{"compound": "W6PS5Se6", "system": "sheet, middle pair", "method": "GGA-PBE", "remark": "doubtful", "work function [eV]": 5.01}
{"compound": "trigonal Al₂Ga₆P₇As", "space_group": "P3m1", "system": "neutral vacancy on the Ga sublattice (site 5 of 6), 48-atom supercell, referenced to the pure elements", "method": "DFT-LDA", "remark": "doubtful: it includes the strain energy of another functional's geometry", "formation energy [eV]": 4.23}
{"compound": "CeTe", "space_group": "Fm-3m", "method": "HSEsol", "calculated band gap [eV]": 0.00}
{"compound": "MoTe2", "space_group": "P21/m", "system": "Sb substituting for Te (site 3 of 4), 1 in 16", "method": "PBE+rVV10L", "remark": "doubtful: it includes the strain energy of another functional's geometry", "substitution energy [eV]": 0.66}
{"compound": "trigonal ordered Ge₀.₃₇₅Si₀.₆₂₅", "space_group": "P3m1", "system": "neutral vacancy on the Si sublattice (site 5 of 5), Si-rich environment, 32 atoms per supercell", "method": "DFT-LDA", "formation energy [eV]": 2.56}
{"compound": "orthorhombic Ir₂WHfO₈", "space_group": "Pmmm", "method": "DFT-LDA", "density of states within about 0.4 eV of the Fermi level [states/eV per atom]": 0.405}
{"compound": "RuNbO4", "space_group": "Cmmm", "system": "(100) surface, 6.5 Å film", "method": "MACE-MPA-0 (machine-learned potential)", "surface energy [J/m2]": 0.87}
{"compound": "orthorhombic ordered Zr₀.₅Ti₀.₅Ge", "space_group": "Amm2", "system": "(010) facet, 7.7 Å thick layer", "method": "r²SCAN", "work function [eV]": 3.74}
{"compound": "rhombohedral Al₂GaInO₆", "space_group": "R3", "system": "Sn dopant on an Al site (site 2 of 2), 1 out of 8", "method": "MACE-MPA-0 (machine-learned potential)", "substitution energy [eV]": 4.57}
{"compound": "Ba2LaTaO6", "space_group": "R-3", "system": "neutral O vacancy, 30-atom cell, from the pure elements", "method": "r2SCAN+D3(BJ)", "formation energy [eV]": 6.86}
{"compound": "monoclinic MoHfO₅", "space_group": "Pm", "method": "CHGNet 0.3.0 (machine-learned potential)", "volume [Å³/atom]": 14.2}
{"compound": "CdO", "system": "(101̄0)-cut slab, t ≈ 12 Å, outermost Cd atoms replaced with Mg", "method": "HSE06@PBE", "calculated smallest direct gap [eV]": 1.575}
{"compound": "orthorhombic AlGa₃N₂P₂", "space_group": "Cmm2", "method": "DFT-LDA", "lattice constant a [Å]": 6.958, "lattice constant b [Å]": 6.982, "lattice constant c [Å]": 4.900, "density [g/cm³]": 4.549, "mean distance to the nearest neighbour [Å]": 2.054, "mean distance from P to its 4 nearest neighbours [Å]": 2.269}
{"compound": "PbSi₃C₃Sn", "system": "P dopant on a C site (site 1 of 3) in a sheet, dopant: P, 16.7%", "method": "GGA-PBE", "height between the outermost atoms [Å]": 11.24, "mean distance from the doped site to its 4 nearest neighbours [Å]": 2.204, "change in area per atom [%]": 4.557}
{"compound": "w-BN", "method": "HSE06@PBE", "calculated band gap [eV]": 6.55, "measured": "BN (hexagonal (α-BN), P63/mmc): band gap 6.0 eV (approximate)"}
{"compound": "trigonal Si₃CGe₂", "space_group": "P3m1", "method": "GFN1-xTB (tight binding)", "density of states within about 0.4 eV of the Fermi level [states/eV per atom]": 0.108}
{"compound": "rhombohedral Al₃In₂P₄As", "space_group": "R3m", "system": "(112̄0) facet, 6.0 Å thick layer", "method": "r²SCAN", "ionization energy [eV]": 5.68}
{"compound": "monoclinic ordered PdTe₀.₅Se₁.₅", "space_group": "P2₁", "system": "neutral vacancy on the Pd sublattice (next to 4 Se), 24-atom host supercell", "method": "GGA-PBE", "mean outward shift of the defect site's first shell of neighbours [Å]": -0.051, "largest shift of a host atom [Å]": 0.360}
{"compound": "hexagonal InTi₄C₂Sb", "space_group": "P6̄m2", "system": "(112̄0) facet, 8.0 Å thick layer", "method": "GGA-PBE", "surface energy [J/m2]": 1.83}
{"compound": "tetragonal Ni₄PtFe₅", "space_group": "P4/mmm", "method": "PET-OMat-S (machine-learned potential)", "shear modulus (Hill average) [GPa]": 90.92, "Young's modulus (Hill average) [GPa]": 216.9, "elastic constant C11 [GPa]": 277.2, "elastic constant C12 [GPa]": -18.36, "elastic constant C13 [GPa]": 80.97, "elastic constant C33 [GPa]": 221.3}
{"compound": "orthorhombic Si₃GeSn₂", "space_group": "Imm2", "system": "(100) facet, slab thickness 4.1 Å, H-passivated", "method": "GGA-PBEsol", "ionization energy [eV]": 4.88}
{"compound": "beta-ZrSi", "space_group": "Cmcm", "method": "GGA-PBEsol", "volume [Å³/atom]": 17.2, "measured": "volume 17.49 Å³/atom (diffraction)"}
{"compound": "NbWS3Se", "space_group": "Cm", "system": "sheet, 2 layers", "method": "r2SCAN+D3(BJ)", "cleavage energy [J/m2]": 0.47}
{"compound": "trigonal FeLiSTe", "space_group": "P3m1", "method": "GGA-PBEsol", "density of states within about 0.4 eV of the Fermi level [states/eV per atom]": 0.659}
{"compound": "monoclinic AlGa₃InP₄As", "space_group": "Cm", "method": "GGA-PBEsol", "volume [Å³/atom]": 21.6}
{"compound": "L12 PdCu3", "space_group": "Pm-3m", "system": "(111) surface, 6.4 Å film", "method": "WC", "work function [eV]": 5.01}
{"compound": "hexagonal NiSe", "space_group": "P63/mmc", "system": "(10-10) surface, 12.6 Å film", "method": "BLYP", "work function [eV]": 4.91}
{"compound": "L21 AlFe₂Nb", "method": "GGA-PBEsol", "calculated band gap [eV]": 0.23}
{"compound": "tetragonal CoFe₆Mn", "space_group": "P4/mmm", "system": "Cu dopant on a Co site, 1 out of 4", "method": "GGA-PBE", "density of states within about 0.4 eV of the Fermi level [states/eV per atom]": 0.969, "spin polarisation near the Fermi level [%]": 19.69, "net spin moment of the cell [μB]": 62.11, "largest spin moment on one atom [μB]": 2.384}
{"compound": "Na3I2Br", "space_group": "P-6m2", "method": "PET-OMat-S (machine-learned potential)", "formation energy [eV/atom]": -1.44}
{"compound": "monoclinic AlMnCrSb", "space_group": "P2₁", "system": "(001) facet, 9.9 Å thick layer", "method": "r2SCAN+rVV10", "net magnetic moment [μB/atom]": 1.62}
{"compound": "SnSiGe2", "space_group": "Pmn21", "method": "r²SCAN", "density of states within about 0.4 eV of the Fermi level [states/eV per atom]": 0.027}